compound; symmetry; system; functional; volume [Å³ per atom]; lab value
TiNi₃Al₅; Imm2, #44; -; SevenNet-l3i5 (machine-learned potential); 15.5; -
WRu₃CoSi₅; P4mm, #99; +2.4% biaxial strain parallel to (001); PET-OMat-S (machine-learned potential); 13.0; -
Co₅Ni₃Ag₂; Amm2, #38; -; GGA-PBEsol; 11.7; -
B₅N₂PAs₂; R3m, #160; -; MACE-MPA-0 (machine-learned potential); 10.2; -
wolframite-type MgMoO₄; -; -; r²SCAN; 10.9; MgMoO4 (C2/m): volume 13.23 Å³/atom (293 K, diffraction)
Rh₃IrAl₄; P4/mmm, #123; -; r²SCAN; 13.3; -
Cu₃PTe₂S₂; Pc, #7; -; GGA-PBEsol; 20.6; -
Zr₅Ru₄In; P4/mmm, #123; uniaxial strain ∥ [100]: -2.4%; mBEEF; 17.9; -
La₄Ti₃O₁₂; R3̄, #148; at 6 gigapascals; PET-OMat-S+D3(BJ) (machine-learned potential); 11.9; La4Ti3O12 (R-3) at ambient pressure: volume 12.33 Å³/atom (diffraction)
Y₂HfIr₃; P4/mmm, #123; -; GGA-PBEsol; 18.6; -
CaMgPb₂P₄; I4̄, #82; -; PET-MAD-S 1.6+D3(BJ) (machine-learned potential); 28.3; -
Mn₂Fe₅In; I4/mmm, #139; -; GGA-PBEsol; 11.8; -
SbO₂IF₈; P2₁/c, #14; at 8 gigapascals; DFT-LDA; 10.6; SbO2IF8 (P21/c) at ambient pressure: volume 14.60 Å³/atom (diffraction)
K₂TaAlO₆; Fm3̄m, #225; -; PET-OMat-S (machine-learned potential); 12.3; -
anatase TiO₂; I4₁/amd, #141; uniaxial strain ∥ [100]: -1.5%; optB88-vdW; 11.6; unstrained TiO2 (I41/amd): volume 11.36 Å³/atom (diffraction)
Cu2SiSe3; Cc; +1.5% biaxial strain in the (100) plane; PET-OMat-S (machine-learned potential); 21.7; -
ordered In₀.₅Al₀.₅Sb₀.₅As₀.₅; Pmm2, #25; -; DFT-LDA; 28.0; -
RbIrF6; R-3m; -; GGA-PBEsol; 16.5; -
FeCo₃Ni₃; R3m, #160; -; MACE-MPA-0 (machine-learned potential); 11.1; -
BaIr₂BAs; I4mm, #107; -; GGA-PBEsol; 18.8; -
ordered Cs₀.₂₅K₀.₂₅Na₀.₅ZnP; I4mm, #107; -; N12; 22.5; -
β-cristobalite-type GeO₂; I4̄2d, #122; -; HSE; 16.6; GeO2 (P42/mnm): volume 9.21 Å³/atom (diffraction)
TiMoS₂Te₂; P3m1, #156; -; rev-vdW-DF2; 22.2; -
VFe₆Ni₇; P4/mmm, #123; -; GGA-PBEsol; 10.8; -